Simulation summary

Compound & Symmetry & Case & Theory & Remark & Result & experimental value \\
\hline
Sn3GeO8 & No. 47 & sheared by +2.25% between the [001] and [010] axes & revPBE+D3 & - & E_strained − E_unstrained -0.372 meV/atom; shearing stress (τ) 0.074 GPa & - \\
titanium dioxide (TiO2) & No. 137 & at the lattice parameters of ZrO2 & PBE & - & lowest zone-centre optic mode frequency (negative when imaginary) -177.4 cm⁻¹; one-third of the trace of the high-frequency dielectric tensor 8.889; zero-frequency electronic refractive index (directional average) 2.981 & unstrained TiO2 (phase not stated): refractive index 2.9 (at 488 nm, 298 K); unstrained TiO2 (rutile, P42/mnm): electronic permittivity 7.37 (weighted mean over directions) \\
HfTi3O8 & Immm & +0.75% biaxial strain in the (001) plane & PET-OMat-S (machine-learned potential) & - & E_strained − E_unstrained 2.227 meV/atom; average in-plane stress (tensile positive) 4.177 GPa & - \\
rhombohedral barium titanate & No. 160 & - & rigid-ion Morse (force field) & doubtful & energy relative to the P4mm phase -0.01 meV/atom & - \\
Al2GaInO6 & No. 8 & (010)-plane biaxial strain: +3%, cell clamped out of plane & PBEsol & - & hole effective mass mh* harmonically averaged over directions 3.140 m₀; E_strained − E_unstrained 21.56 meV/atom; average in-plane stress (tensile positive) 10.40 GPa & - \\
AuRbC2N2 & No. 148 & (0001)-plane biaxial strain: +1.6% & PBE & - & a 8.146 Å; lattice constant c 26.16 Å; density ρ 3.326 g cm⁻³; average nearest-neighbor distance ⟨dNN⟩ 1.625 Å; shortest Rb nearest-neighbour distance 3.067 Å; first-shell Rb bond distance (max.) 3.134 Å & - \\
MgO & P42/mnm & on the lattice of ZnO & PBEsol & - & Voigt–Reuss–Hill shear modulus 35.82 GPa; E_Hill 97.47 GPa; elastic tensor component C11 128.7 GPa; elastic tensor component C12 102.9 GPa; elastic tensor component C13 99.45 GPa & MgO (Fm-3m): Young's modulus 310 GPa (at room temperature, on a single crystal); MgO (periclase, Fm-3m): shear modulus 131 GPa (298 K, isotropic aggregate (VRH)) \\
gallium(II) sulfide (GaS) & No. 194 & - & r2SCAN+D3(BJ)-ATM & - & bulk elastic modulus 75 GPa & - \\
hcp zinc & - & - & PBE+D3(BJ) & - & mean atomic volume 14.4 Å^3/atom & volume 15.21 Å³/atom (diffraction) \\
fluorite-type cobalt disilicide & - & (001)-plane biaxial strain: -3%, cell clamped out of plane & GFN1-xTB (tight binding) & - & lowest zone-centre optic mode frequency (negative when imaginary) 345.3 cm⁻¹ & - \\
WTe2 & - & sheet, +1% biaxial strain in its plane & WC & - & EA 3.82 eV & - \\
GaAlAsBi & No. 24 & (001)-plane biaxial strain: -2% & r2SCAN & - & E_strained − E_unstrained 6.470 meV/atom; average in-plane stress (tensile positive) -1.942 GPa & - \\
Sn2Si5Ge & P3m1 & +1% uniaxial strain along [11-20], other dimensions held & revTPSS & - & N(E) within ~0.2 eV of EF 0.064 states/eV per atom & - \\
calcium hexaboride (CaB6) & No. 221 & - & PBE & - & bulk elastic modulus 149 GPa & bulk modulus 170 GPa (powder, synchrotron XRD in a diamond anvil cell at room temperature) \\
Pb6S5Se & No. 164 & - & LDA & - & elastic tensor component C44 56.18 GPa; ν (Hill average) 0.262; polycrystalline longitudinal sound velocity 3.683 km s⁻¹; aggregate shear-wave velocity VS 2.092 km s⁻¹; elastic-constant Debye temperature TD 237.2 K & - \\
Hf2SSe3 & No. 156 & - & MACE-MPA-0+D3(BJ) (machine-learned potential) & - & enthalpy of formation -1.46 eV atom⁻¹ & - \\
GaInTe2 & No. 160 & - & PBE+D3(BJ) & - & Voigt–Reuss–Hill shear modulus 14.89 GPa; E_Hill 37.31 GPa; elastic tensor component C11 59.74 GPa; elastic tensor component C12 16.26 GPa; elastic tensor component C13 13.29 GPa; elastic tensor component C33 31.86 GPa & - \\
Al2AgTi & No. 123 & under 6 GPa pressure & PBE & - & a 4.056 Å; lattice constant c 3.763 Å; density ρ 5.626 g cm⁻³; average nearest-neighbor distance ⟨dNN⟩ 2.766 Å; shortest Ti nearest-neighbour distance 2.766 Å; first-shell Ti bond distance (max.) 2.868 Å & - \\
AlInCu2O4 & No. 44 & - & SevenNet-0+D3(BJ) (machine-learned potential) & without LO-TO splitting & highest Γ-point phonon frequency 743 cm⁻¹ & - \\
PbGe3Se4 & No. 6 & (001)-plane biaxial strain: +1.5% & r2SCAN+rVV10 & - & a 4.599 Å; lattice parameter b 3.976 Å; lattice constant c 11.13 Å; density ρ 6.043 g cm⁻³; average nearest-neighbor distance ⟨dNN⟩ 2.591 Å; shortest Pb nearest-neighbour distance 2.869 Å & - \\
Ni3Fe & No. 47 & - & SevenNet-0 (machine-learned potential) & - & mean atomic volume 10.9 Å^3/atom & Ni3Fe (Pm-3m): volume 11.14 Å³/atom (diffraction) \\
Sn2SrAs2 & No. 166 & (0001)-plane biaxial strain: -0.8% & MACE-MPA-0 (machine-learned potential) & - & mean atomic volume 28.2 Å^3/atom & unstrained Sn2SrAs2 (R-3m): volume 27.27 Å³/atom (diffraction) \\
AlCuLa4O8 & No. 12 & - & MACE-MPA-0 (machine-learned potential) & - & enthalpy of formation -3.08 eV atom⁻¹ & - \\
VNb2Ta3N6 & No. 174 & [0001] axis strained by +1%, remaining dimensions unchanged & PBE & - & N(E) within ~0.4 eV of EF 0.176 states/eV per atom; E_strained − E_unstrained 2.043 meV/atom; σ (uniaxial, tension positive) 5.973 GPa & - \\